We ran evGW0@r2SCAN on gallium oxide in No. 63 (at the lattice parameters of Al2O3) and found that its computed min. direct gap is 5.361 eV. Experiment gives unstrained Ga2O3 (β, C2/m) a smallest direct gap of 4.9 eV (ARPES).

We ran N12-SX on Li3AcSb2 in No. 164 (at the lattice parameters of Li3AcBi2) and found that its computed min. direct gap is 1.095 eV.

We ran hybrid DFT (HSE06) on ordered Cs2.5K0.5P in No. 187 and found that its computed min. direct gap is 0.771 eV.

We ran hybrid DFT (HSE06) on ordered GeS0.5Te0.5 in No. 26 and found that its computed min. direct gap is 1.109 eV.

We ran hybrid DFT (HSE06) on C6H14N8NiO2 in No. 14 (pressurized to 2 GPa) and found that its computed min. direct gap is 3.028 eV.

When Ba2MgF6 in No. 139 (strained +2.25% in shear between [001] and [100]) is calculated with hybrid DFT (HSE06), the computed min. direct gap is 9.121 eV, the E_strain is 0.829 meV atom⁻¹ and the shearing stress is 0.770 GPa.

When PtS2 in R-3m (at 4 GPa) is calculated with rev-vdW-DF2, the computed min. direct gap is 0.963 eV.

We ran HISS on La3CuZrS7 in P63 (-2.4% biaxial strain in the (10-10) plane) and found that its computed min. direct gap is 3.196 eV and its hole eff. mass (directional harmonic avg.) is 1.082 m₀.

We ran WC on ordered In0.5Al0.5P in No. 156 (at the lattice parameters of InAlAs2) and found that its computed min. direct gap is 0.871 eV. Experiment gives In0.5Al0.5P (alloy, F-43m) a smallest direct gap of 2.61 eV (film, 6e+17 carriers per cm³, p-type cladding layer in laser structure, photoreflectance).

We ran HSE03 on B1 cadmium oxide (uniaxial [001] strain of +1.5%) and found that its computed min. direct gap is 1.864 eV. Experimentally, unstrained CdO (rock salt, Fm-3m) has a smallest direct gap of 2.3 eV.

We ran MS0 on C8H16N2O8S2 in No. 2 (pressurized to 4 GPa) and found that its computed min. direct gap is 3.667 eV.

We ran r2SCAN+D3(BJ) on Mg2AgH5 in No. 63 and found that its computed min. direct gap is 1.252 eV.

When BaSe6 in No. 15 is calculated with HSE12s, the computed min. direct gap is 0.550 eV.

When Pb6CdTe7 in I4/mmm is calculated with hybrid DFT (HSE06), the computed min. direct gap is 1.267 eV.

We ran hybrid DFT (HSE06) on bismuth niobate in No. 36 (uniaxial [010] strain of -2%) and found that its computed min. direct gap is 3.941 eV. In the lab, BiNbO4 (P-1) shows an optical gap of 3.36 eV (at an unstated temperature, by diffuse reflectance, on a polycrystal).

When tungsten disulfide in No. 187 (under biaxial strain of +1.5% in the (0001) plane) is calculated with HSE06+D3, the computed min. direct gap is 2.131 eV, the hole eff. mass (directional harmonic avg.) is 0.647 m₀, the E_strain is 7.608 meV atom⁻¹ and the average in-plane stress (σxx + σyy)/2 (tensile > 0) is 4.452 GPa. In experiments on WS2 (single-layer 2H, P63/mmc), the hole mass is 0.45 m_e (monolayer, doped, 85 K, ARPES). In experiments on unstrained WS2 (phase not stated), the smallest direct gap is 1.93 eV (single crystal, 5 K, exciton transition at K point, optical absorption).

When barium stannate in No. 148 (pressurized to 10 GPa) is calculated with hybrid DFT (HSE06), the computed min. direct gap is 5.240 eV. In experiments on BaSnO3 (cubic perovskite, Pm-3m) at ambient pressure, the smallest direct gap is 3.57 eV (single crystal, 300 K, STEM-EELS).

When ordered SrTa0.5Nb0.5NO2 in No. 103 (pressurized to 7.5 GPa) is calculated with DD-RSH-CAM, the computed min. direct gap is 3.193 eV.

When GaAl2Sb3 in No. 156 is calculated with HSE12, the computed min. direct gap is 1.517 eV.

When B5AlN4P2 in R3 (-1% biaxial strain in the (0001) plane) is calculated with rSCAN, the computed min. direct gap is 2.949 eV.

When CrVO4-type indium vanadate (under biaxial strain of +3% in the (001) plane) is calculated with hybrid DFT (HSE06), the computed min. direct gap is 4.742 eV, the E_strain is 14.53 meV atom⁻¹ and the average in-plane stress (σxx + σyy)/2 (tensile > 0) is 5.643 GPa.

We ran hybrid DFT (HSE06) on Sr2Ca2SbBiSe in No. 107 (at the lattice parameters of Ba2Ca2SbBiSe) and found that its computed min. direct gap is 1.145 eV.

When Mg5BeNiO8 in No. 71 is calculated with PBE0, the computed min. direct gap is 4.318 eV.

When RuAl2 in Fddd (-1% biaxial strain in the (001) plane) is calculated with TASK, the computed min. direct gap is 1.502 eV.